First-principles data

AuAg4Al in Cmmm | GGA-PBEsol | volume: 16 Å^3/atom
TaTi3Mo2Pt2 in #107 | HSE | volume: 16 Å^3/atom
MgV5Ru6 in #71 | GGA-PBEsol | volume: 13 Å^3/atom
Sc6Al2O in #225 | r2SCAN+rVV10 | volume: 19 Å^3/atom
antiperovskite Sr3SnO | MACE-MPA-0 (machine-learned potential) | volume: 27 Å^3/atom
wurtzite GaAs | LDA | volume: 22 Å^3/atom; vs observed: GaAs (F-43m): volume 22.59 Å³/atom (diffraction)
Nb5Te in #65 | GGA-PBEsol | volume: 18 Å^3/atom
Sr3CaS4 in P4/mmm | MACE-MPA-0 (machine-learned potential) | volume: 27 Å^3/atom
GdYPd6In in #156 | HSE | volume: 19 Å^3/atom
ordered HgS0.4Te0.6 in #119 | PET-OMAD-S+D3(BJ) (machine-learned potential) | volume: 30 Å^3/atom
Mg3Se2S in #6 | GGA-PBEsol | volume: 25 Å^3/atom
AsSeCl in #12 | r2SCAN+D3(BJ) | volume: 25 Å^3/atom
ZrGeSSe3 in Cmc21 | r2SCAN+D3(BJ) | volume: 24 Å^3/atom
Cu2ZnSnSe4 in #42 | GGA-PBEsol | volume: 23 Å^3/atom; vs observed: Cu2ZnSnSe4 (I-42m): volume 22.93 Å³/atom (diffraction)
NbVO5 in #2 | r²SCAN | volume: 13 Å^3/atom
Ti2VIr3 in #123 | GGA-PBEsol | volume: 14 Å^3/atom
Y2Fe3Si in #194 | GGA-PBEsol | volume: 15 Å^3/atom
SrPb2SnO in #123 | r²SCAN | volume: 26 Å^3/atom
YAu2 in I4/mmm | vdW-DF3-opt2 | volume: 21 Å^3/atom
Ba3In2As3P in #8 | GGA-PBEsol | volume: 30 Å^3/atom
SbAlTe3 in #2 | r²SCAN | volume: 37 Å^3/atom
Ba3Sr3SnGeO2 in R-3m | AM05 | volume: 29 Å^3/atom
shandite-type Pd3Tl2S2 | HSE | volume: 20 Å^3/atom
Zr2VTe4 in #12 | PET-OMat-S (machine-learned potential) | volume: 26 Å^3/atom